First-principles data

formula; symmetry; case; method; remark; result; expt.
rhodium arsenide RhAs; Pnma; -; HISS+SOC; -; calculated band gap 0.00 eV; band gap 0 eV (B31, a metal, no gap)
VPd2Au; P4/mmm; -1.5% uniaxial strain along [100]; DFT-HSE06; doubtful; energy relative to the unstrained cell 0.494 meV/atom; -
cesium rubidium silver antimonide CsRbAgSb; P21/m; -; SCAN+rVV10; -; volume 38.9 Å³ per atom; -
magnesium mercury zinc telluride Mg2HgZnTe4; Pmm2; ε_biax = +1.6% in the (100) plane, all other strains zero; DFT-PBEsol; doubtful; static permittivity 12.2; -
niobium bismuth oxide NbBiO5; P4/n; -; r2SCAN+rVV10; -; hole mass (harmonic mean over directions) 2.768 m_e; -
AgAu2Al; P63/mmc; -; PET-OMat-S (machine-learned potential); without LO-TO splitting; top optical phonon 252 cm⁻¹; -
intermetallic W2IrNi; Pmm2; -; PBEsol+DMFT; -; "largest lasting moment of a d shell in the paramagnet 0.077 μB; largest instantaneous moment of a d shell 1.061 μB; mass enhancement of the quasiparticles 1.111"; -
Zn2SSe; P-4m2; biaxially strained by +2.4% in the (001) plane; DFT-r2SCAN; -; static permittivity 9.4; -
strontium zinc tungsten oxide Sr2ZnWO6; I4/m; -; DFT-r2SCAN; -; "lattice constant a 5.575 Å; lattice constant c 8.031 Å; density 6.925 g/cm³; mean distance to the nearest neighbour 2.069 Å"; -
Zr2IrPtCu2Al2; P-4m2; -; HISS; -; calculated band gap 0.00 eV; -
Ge3Si2; Imm2; -; DFT (LDA); -; energy of formation 0.02 eV per atom; -
intermetallic Hf2Pt2ZnHg; C2/m; -; DFT-HSE06; -; lowest optical phonon at the zone centre (negative if imaginary) 57.78 cm⁻¹; -
VSnS3Se; P3m1; keeping the VPtS3Se lattice; rVV10; -; "mean distance to the nearest neighbour 2.499 Å; mean distance from the Sn site to its 6 nearest neighbours 2.552 Å"; -
yttrium aluminum germanide YAlGe; P-6m2; -; RPA@r2SCAN; -; energy of formation -0.68 eV per atom; -
magnesium cadmium zinc oxide MgCdZnO3; P-3m1; uniaxially strained by -1% along [0001]; r2SCAN+D4; -; volume 10.5 Å³ per atom; -
intermetallic CaRhNi; Imma; -; DFT-PBEsol; -; energy of formation -0.32 eV per atom; -
barium zinc antimonide Ba3Zn2Sb4; C2/m; -; DFT-PBEsol; -; lowest optical phonon at the zone centre (negative if imaginary) 47.44 cm⁻¹; -
ZrTi2W; P4/mmm; -; vdW-DF-cx; -; volume 17.7 Å³ per atom; -
AlGa3As2Sb2; C2; -; B3PW91; -; calculated band gap 1.46 eV; -
intermetallic Mn2CoSn; F-43m; +2.4% strain along [111], no Poisson relaxation; DFT-r2SCAN; -; "density of states within about 0.2 eV of the Fermi level 0.186 states/eV per atom; mean Fermi velocity 9.023 10⁵ m/s; spin polarisation near the Fermi level 79.00 %; largest spin moment on one atom 3.938 μB; energy relative to the unstrained cell 5.478 meV/atom; uniaxial stress, positive in tension 4.738 GPa"; -
zirconium indium carbide Zr2InC; R3m; -; DFT-PBEsol; without LO-TO splitting; top optical phonon 585 cm⁻¹; -
Mg2Zn2STe3; Pmm2; +3% uniaxial strain along [100], other dimensions held; DFT-PBEsol; -; calculated smallest direct gap 1.163 eV; -
zinc telluride ZnTe; -; -; r2SCAN+D3(BJ)-ATM; without LO-TO splitting; top optical phonon 180 cm⁻¹; highest zone-centre phonon 177 cm⁻¹ (zinc blende, single crystal, 300 K, off-resonance Raman)
Hf2ZrS5Se; Cm; -; HSE06+D3(BJ); doubtful; mean electron mass 0.57 electron masses; -